{"formula": "La1 Mo1 O4", "sg": "C2/c, No. 15", "xc": "r2SCAN+U", "total magnetic moment per atom [μ_B/atom]": 0.0}
{"formula": "B6 Ba7 Fe1 O18", "sg": "R-3, No. 148", "xc": "r2SCAN+U", "total magnetic moment per atom [μ_B/atom]": 0.1}
{"formula": "Na5 O6 Os1", "sg": "C2/m, No. 12", "xc": "r2SCAN", "total magnetic moment per atom [μ_B/atom]": 0.0}
{"formula": "Ag1 Cu1 O4 Pt1", "sg": "C2/m, No. 12", "xc": "r2SCAN", "total magnetic moment per atom [μ_B/atom]": 0.0}
{"formula": "Cu1 Ni1 O2", "sg": "C2/m, No. 12", "xc": "r2SCAN+U", "total magnetic moment per atom [μ_B/atom]": 0.0}
{"formula": "Br1 Co2 Na5 S4", "sg": "I4mm, No. 107", "xc": "r2SCAN", "total magnetic moment per atom [μ_B/atom]": 0.0}
{"formula": "thiospinel Ni2CoS4", "sg": "Fd-3m, No. 227", "xc": "r2SCAN", "total magnetic moment per atom [μ_B/atom]": 0.1}
{"formula": "F7 Mn1 Tl1 Zr1", "sg": "Cmcm, No. 63", "xc": "r2SCAN+U", "total magnetic moment per atom [μ_B/atom]": 0.0}
{"formula": "La2 Li1 O6 Os1", "sg": "P2_1/c, No. 14", "xc": "r2SCAN", "total magnetic moment per atom [μ_B/atom]": 0.0}
{"formula": "Ag3 F7 In1", "sg": "Cm, No. 8", "xc": "r2SCAN", "total magnetic moment per atom [μ_B/atom]": 0.1}
{"formula": "Pt1 Pu1", "sg": "Cmcm, No. 63", "xc": "r2SCAN", "total magnetic moment per atom [μ_B/atom]": 0.0, "observed": "saturation moment per atom 0.11 μB (magnetisation)"}
{"formula": "Cr1 Ga1 Se8 V3", "sg": "R3m, No. 160", "xc": "r2SCAN", "total magnetic moment per atom [μ_B/atom]": 0.6}
{"formula": "Al4 Co1 O8 Zn1", "sg": "F-43m, No. 216", "xc": "r2SCAN+U", "total magnetic moment per atom [μ_B/atom]": 0.0}
{"formula": "Ni9 O10", "sg": "P-1, No. 2", "xc": "r2SCAN+U", "total magnetic moment per atom [μ_B/atom]": 0.0}
{"formula": "Ce1 P5", "sg": "P2_1/m, No. 11", "xc": "r2SCAN", "total magnetic moment per atom [μ_B/atom]": 0.0}
{"formula": "Cl4 Gd3 La1 O4", "sg": "Amm2, No. 38", "xc": "r2SCAN", "total magnetic moment per atom [μ_B/atom]": 0.6}